First-principles data

C18H8N4O2 in C2/m, No. 12, at a pressure of 4 GPa | MACE-MPA-0+D3(BJ) (machine-learned potential) (remark: without LO-TO splitting) | highest-frequency Γ mode without LO–TO splitting 3280 1/cm
Na2LiTiCl6 in P-3m1, No. 164 | SevenNet-0 (machine-learned potential) (remark: without LO-TO splitting) | highest-frequency Γ mode without LO–TO splitting 306 1/cm
ordered Ga0.2Al0.8P0.8Sb0.2 in R3m, No. 160 | PET-OMAD-S (machine-learned potential) (remark: without LO-TO splitting) | highest-frequency Γ mode without LO–TO splitting 447 1/cm
Au4In in I4/m, No. 87 | PBEsol (remark: without LO-TO splitting) | highest-frequency Γ mode without LO–TO splitting 133 1/cm
InAs (indium arsenide) in Fm-3m, No. 225, using the InSb cell parameters | LDA (remark: without LO-TO splitting) | highest-frequency Γ mode without LO–TO splitting 46 1/cm [expt.: unstrained InAs (zincblende, F-43m): highest zone-centre phonon 217.4 cm⁻¹ (300 K, polarized micro-Raman)]
C6H4S4 in P-1, No. 2, at a pressure of 2 GPa | r2SCAN+D3(BJ) (remark: without LO-TO splitting) | highest-frequency Γ mode without LO–TO splitting 3248 1/cm
WIr7 in Fm-3m | PET-OMat-S (machine-learned potential) (remark: without LO-TO splitting) | highest-frequency Γ mode without LO–TO splitting 192 1/cm
Mn4Co3Pd in P4/mmm | PBEsol (remark: without LO-TO splitting) | highest-frequency Γ mode without LO–TO splitting 317 1/cm
Li2CdSnS4 in I-42m, No. 121 | PBEsol+D3(BJ) (remark: without LO-TO splitting) | highest-frequency Γ mode without LO–TO splitting 450 1/cm
Hf4VC2N3 in I4mm, No. 107 | PBEsol (remark: without LO-TO splitting) | highest-frequency Γ mode without LO–TO splitting 771 1/cm
CsBe4P3 in P4/mmm, No. 123 | PBEsol (remark: without LO-TO splitting) | highest-frequency Γ mode without LO–TO splitting 609 1/cm
Zr4WC4 in I4/m, No. 87 | PBEsol (remark: without LO-TO splitting) | highest-frequency Γ mode without LO–TO splitting 671 1/cm